Formula  Space group  Case  Theory  Remark  Result  experimental value
8H-silicon carbide  -  lead substituting for silicon (site 2 of 4), 12.5% Pb  HSE06  -  theoretical largest gap near E$_{F}$ 0.729 eV; theoretical HOMO-LUMO gap 0.729 eV  undoped SiC (8H, P63mc): band gap 2.86 eV (indirect, exciton gap)
rhombohedral ordered ZnS$_{0.75}$Te$_{0.25}$  R3m  neutral zinc monovacancy (site 1 of 4), 32-atom cell  PBEsol  -  theoretical largest gap near E$_{F}$ 0.896 eV; theoretical HOMO-LUMO gap 0.000 eV  -
monoclinic F5 Li2 Mn1  C2/c  neutral fluorine monovacancy (next to 3 Li and 1 Mn), 32-atom cell  r2SCAN+rVV10  -  theoretical largest gap near E$_{F}$ 1.238 eV; theoretical HOMO-LUMO gap 0.199 eV  -
rutile (titanium dioxide)  -  -  HSE06  -  theoretical largest gap near E$_{F}$ 3.431 eV; theoretical HOMO-LUMO gap 3.431 eV  band gap 3.0 eV (rutile)
orthorhombic ordered Sr$_{0.5}$Ca$_{0.5}$Ga$_{2}$O$_{4}$  Imm2  -  HSE12  -  theoretical largest gap near E$_{F}$ 5.266 eV; theoretical HOMO-LUMO gap 5.266 eV  -
CdI2-type silicon disulfide  -  molybdenum substituting for silicon, 1 in 9  DD-RSH-CAM  doubtful  theoretical largest gap near E$_{F}$ 1.464 eV  -
trigonal S10 Sn2 Ti2 Zr1  P3m1  -  HSEsol+SOC  -  theoretical largest gap near E$_{F}$ 1.157 eV; theoretical HOMO-LUMO gap 1.157 eV  -
LiNbO2  P63/mmc  -  LDA (VWN)  -  theoretical largest gap near E$_{F}$ 2.086 eV; theoretical HOMO-LUMO gap 1.623 eV  -
tetragonal ordered Sn$_{0.375}$Si$_{0.625}$  I$\bar{4}$2m  indium substituting for tin (site 2 of 2), 1 in 15  HSE06  -  theoretical largest gap near E$_{F}$ 1.004 eV; theoretical HOMO-LUMO gap 0.000 eV  -
orthorhombic lanthanum gallate  -  -  vdW-DF3-opt1  -  theoretical largest gap near E$_{F}$ 3.549 eV; theoretical HOMO-LUMO gap 3.549 eV  band gap 4.4 eV
rhombohedral Bi1 Ca1 O3  R3  sodium substituting for calcium (site 2 of 2), 25% Na  HSE06  doubtful: the cell isn't fully relaxed  theoretical largest gap near E$_{F}$ 1.556 eV; theoretical HOMO-LUMO gap 0.644 eV; total magnetic moment per cell 1 μ_B; largest local spin magnetic moment μ$_{spin}$ 0.163 μ_B  -
orthorhombic Ca1 O2 Zn1  Pnma  lutetium substituting for calcium, 1 in 8  HSE06  -  theoretical largest gap near E$_{F}$ 3.295 eV; theoretical HOMO-LUMO gap 0.000 eV  -
monoclinic ordered AlTa$_{0.5}$Nb$_{0.5}$O$_{4}$  Cm  zinc substituting for aluminum (site 1 of 2), 1 in 8  DD-r2SCANH  -  theoretical largest gap near E$_{F}$ 3.924 eV; theoretical HOMO-LUMO gap 2.311 eV; total magnetic moment per cell 1 μ_B; largest local spin magnetic moment μ$_{spin}$ 0.525 μ_B  -
trigonal ordered Ga$_{0.25}$Al$_{0.75}$P$_{0.75}$Sb$_{0.25}$  P3m1  -  HISS  -  theoretical largest gap near E$_{F}$ 0.901 eV; theoretical HOMO-LUMO gap 0.901 eV  -
Ga6Te3SeS2  Cm  Sn substituting for Ga (site 4 of 6), 1 in 18  PBEsol+D3(BJ)  -  theoretical largest gap near E$_{F}$ 0.888 eV; theoretical HOMO-LUMO gap 0.000 eV  -
rhombohedral Al2 Ga4 N3 P3  R3  neutral phosphorus monovacancy (site 1 of 3), 24-atom cell  LAK  -  theoretical largest gap near E$_{F}$ 0.281 eV; theoretical HOMO-LUMO gap 0.000 eV  -
wolframite-type NiMoO4  P2/c  Bi substituting for Ni, 1 in 4  HSE06  not the ground state  theoretical largest gap near E$_{F}$ 1.626 eV; theoretical HOMO-LUMO gap 0.422 eV; total magnetic moment per cell 5 μ_B; largest local spin magnetic moment μ$_{spin}$ 1.728 μ_B  undoped NiMoO4 (P2/c): band gap 1.7 eV (polycrystal, 295 K, optical reflectance edge)
Sn3GeSi2  Cm  Pb substituting for Sn (site 2 of 6), 1 in 18  r2SCANh+SOC  -  theoretical largest gap near E$_{F}$ 0.519 eV; theoretical HOMO-LUMO gap 0.519 eV  -
rhombohedral Al6 As3 In1 P4  R3m  -  LDA  -  theoretical largest gap near E$_{F}$ 1.168 eV; theoretical HOMO-LUMO gap 1.168 eV  -
CdSnO3  Pnma  -  evGW0@r2SCAN  -  theoretical largest gap near E$_{F}$ 2.582 eV; theoretical HOMO-LUMO gap 2.582 eV  band gap 3.0 eV (powder)
K4Na2AsBi  P-6m2  Se substituting for Bi, 1 in 4  r²SCAN  doubtful: the moment doesn't fit the electron count, so bands are partly filled on this k-mesh  theoretical largest gap near E$_{F}$ 0.285 eV; theoretical HOMO-LUMO gap 0.000 eV  -
monoclinic ordered CdSe$_{0.25}$Te$_{0.75}$  Pc  sulfur substituting for tellurium (site 2 of 3), 1 in 12  HSE06  -  theoretical largest gap near E$_{F}$ 1.345 eV; theoretical HOMO-LUMO gap 1.345 eV  -
Na3VF6  P21/c  Hg substituting for Na (7-fold site), 16.7% Hg  WC  -  theoretical largest gap near E$_{F}$ 2.297 eV; theoretical HOMO-LUMO gap 0.000 eV  -
rhombohedral Nb1 Rb3 Se3 Te1  R3m  -  HISS  -  theoretical largest gap near E$_{F}$ 2.881 eV; theoretical HOMO-LUMO gap 2.881 eV  -
Cu2CdSnS4  Pmn21  Zn substituting for Cd, 1 in 4  PBE0  doubtful  theoretical largest gap near E$_{F}$ 1.968 eV  undoped Cu2CdSnS4 (tetragonal, I-42m): band gap 1.39 eV
rhodochrosite (manganese carbonate)  -  neutral carbon monovacancy, 40-atom cell  HSE06  doubtful  theoretical largest gap near E$_{F}$ 1.889 eV  -
hexagonal Ba1 Pd1 Te1  P6$_{3}$/mmc  strontium substituting for barium, 1 in 8  HISS  -  theoretical largest gap near E$_{F}$ 0.789 eV; theoretical HOMO-LUMO gap 0.789 eV  -
tetragonal ordered Mg$_{0.5}$Zn$_{0.5}$O  P$\bar{4}$m2  neutral magnesium antisite on the zinc site, 32-atom cell  GW (G0W0 from r2SCAN)  -  theoretical largest gap near E$_{F}$ 4.034 eV; theoretical HOMO-LUMO gap 4.034 eV  Mg0.5Zn0.5O (alloy): band gap 4.5 eV (film)
monoclinic O6 Pb1 Sr1 Ti2  C2/m  neutral oxygen monovacancy (site 6 of 6), 40-atom cell  HSE06  -  theoretical largest gap near E$_{F}$ 1.927 eV; theoretical HOMO-LUMO gap 1.746 eV  Pb0.5Sr0.5TiO3 (alloy): optical gap 3.55 eV (film)
tetragonal ordered Cd$_{0.25}$Hg$_{0.75}$S  I$\bar{4}$2m  antimony substituting for cadmium, 1 in 4  HSE06  -  theoretical largest gap near E$_{F}$ 0.569 eV; theoretical HOMO-LUMO gap 0.000 eV  -
InAl5Sb6  Pm  -  HSE03  -  theoretical largest gap near E$_{F}$ 1.467 eV; theoretical HOMO-LUMO gap 1.467 eV  -
monoclinic Al2 Ga1 In4 N7  Cm  lead substituting for indium (site 1 of 4), 1 in 8  mTASK  -  theoretical largest gap near E$_{F}$ 0.910 eV; theoretical HOMO-LUMO gap 0.000 eV  -